According to PBE+D3(BJ), SnSi5C6 (space group R3) ((0001)-plane biaxial strain: +1.6%) has a me* of 0.33 m_e. At the LDA level, Sc2Ge2Te5 (space group P-3m1) shows a me* of 0.50 m_e. According to LDA, Be2Zn2S3Se (space group P3m1) has a me* of 0.38 m_e. At the LDA level, KLaZr2O6 (space group P4/mmm) shows a me* of 0.55 m_e. According to r²SCAN, cubic perovskite RbZnF3 (space group Pm-3m) ((110)-plane biaxial strain: -1%) has a me* of 0.44 m_e. At the PBE level, an isolated sheet of Mo2SeS3 (uniaxially strained by +2.4% along a shortest lattice vector) shows a me* of 0.46 m_e. At the r²SCAN level, Cs2SnI6 (space group Fm-3m) shows a me* of 0.25 m_e. According to r²SCAN, ZrO2 (space group Pca21) (remark: doubtful) has a me* of 2.04 m_e. According to PBEsol, GeSi2N4 (space group Pm) (-3% biaxial strain in the (100) plane) has a me* of 0.44 m_e. According to PBE+D3(BJ)+U, 6H-ZnS (space group P63mc) (-4.5% biaxial strain in the (0001) plane, other dimensions held) has a me* of 0.20 m_e. As measured, unstrained ZnS (F-43m) has an electron mass of 0.2 m_e (infrared cyclotron resonance in pulsed fields). At the PBE level, NaCuMgTe2 (space group P-4m2) shows a me* of 0.13 m_e. According to PBEsol, Mg2GaIn3O8 (space group R-3m) has a me* of 0.25 m_e. At the r²SCAN level, PbCaTi2O6 (space group I-42m) (with the lattice vectors of PbCaHf2O6) (remark: doubtful) shows a me* of 0.89 m_e. According to mBJ, 2H-CuInO2 (space group P63/mmc) (+3% uniaxial strain along [0001]) has a me* of 0.55 m_e. At the GLLB-SC level, PbGeBr4 (space group C2/m) (remark: doubtful) shows a me* of 0.46 m_e. According to PBE, Pb8S6SeTe (space group R-3m) (remark: doubtful) has a me* of 0.15 m_e.